Calculated properties

PbSi<sub>3</sub>Ge<sub>4</sub> (space group P3m1) | rSCAN | DOS within ~0.2 eV of E<sub>F</sub>: 0.133 states/eV per atom
Ca<sub>2</sub>ZrRuO<sub>6</sub> (space group P4/mmm) | PBEsol (remark: not the ground state) | crystallographic density D<sub>x</sub>: 4.819 g/cm³ | average nearest-neighbour interatomic distance: 2.128 Å | lattice parameter a: 3.989 Å | c-axis length: 7.979 Å | average nearest-neighbor distance at the 12-coordinate Ca site: 2.821 Å
TiAlO3 (titanium aluminum oxide) (space group R3c) | MACE-MPA-0 (machine-learned potential) | elastic constant C<sub>44</sub>: 74.80 GPa | highest Gamma-point phonon wavenumber of the calculated cell: 678.2 cm⁻¹ | VRH Poisson's ratio: 0.319 | longitudinal acoustic velocity (polycrystalline average): 8.488 km s⁻¹ | v<sub>t</sub> (polycrystal): 4.375 km s⁻¹ | Debye temperature (elastic): 685.8 K
In<sub>4</sub>AlP<sub>5</sub> (space group Cm) | PBEsol+D3(BJ) (remark: doubtful: it includes the strain energy of another functional's geometry) | heat of formation: -0.20 eV/atom
Ga<sub>2</sub>SeS (space group P-6m2) | PBE+D3(BJ) | V/N: 23.0 Å3/atom
GeSi<sub>7</sub> (space group P-4m2), ε<sub>biax</sub> = -3% in the (001) plane | LDA | lowest zone-center optical phonon frequency (negative if imaginary): 92.99 cm⁻¹
L12 Pt<sub>3</sub>Mn (space group Pm-3m), moments aligned ferromagnetically | r2SCAN+rVV10 | V/N: 14.8 Å3/atom [experimental value: Pt3Mn (Pm-3m): volume = 14.80 Å³/atom (diffraction)]
La3AlGe (space group Pm-3m) | PBEsol | compression modulus: 43 GPa
SbFeNi2O6 (space group R3), -2% biaxial strain in the (0001) plane | PBE | lattice parameter a: 5.007 Å | c-axis length: 14.12 Å | crystallographic density D<sub>x</sub>: 6.351 g/cm³ | average nearest-neighbour interatomic distance: 1.957 Å | minimum distance from O to its nearest neighbors: 1.921 Å | distance from oxygen to the furthest atom in its first coordination sphere: 2.171 Å
InGaTe<sub>2</sub> (space group P6<sub>3</sub>mc) | PBE+D3(BJ) | V/N: 32.4 Å3/atom
Hf4ZrS10, sheet, +3% uniaxial strain in its plane, at right angles to a shortest lattice vector | PBE | ionization potential: 6.38 eV
Ga<sub>3</sub>AlAsP<sub>2</sub>Sb (space group Amm2) | GFN1-xTB (tight binding) | energy relative to the Pmm2 ordering: 1.036 meV per atom
SnSi3Ge4 (space group P-43m) | HSE06@PBE | calculated direct gap E<sub>g</sub>,dir: 0.743 eV
ScHfCu<sub>2</sub> (space group P4/mmm), +1% uniaxial deformation along [100] | PBEsol | DOS within ~0.2 eV of E<sub>F</sub>: 1.115 states/eV per atom | strain energy: 0.162 meV per atom | applied uniaxial stress (σ > 0 for tension): 0.446 GPa
AgAuCd<sub>2</sub>Bi<sub>2</sub> (space group R3m), ε<sub>biax</sub> = +0.5% in the (0001) plane | SevenNet-l3i5 (machine-learned potential) | strain energy: 0.128 meV per atom | mean biaxial stress (tension positive): 0.156 GPa
rock-salt VC (space group Fm-3m), on the lattice of VN | SevenNet-0 (machine-learned potential) | elastic constant C<sub>11</sub>: 449.1 GPa | elastic constant C<sub>12</sub>: 242.9 GPa | elastic constant C<sub>44</sub>: -24.20 GPa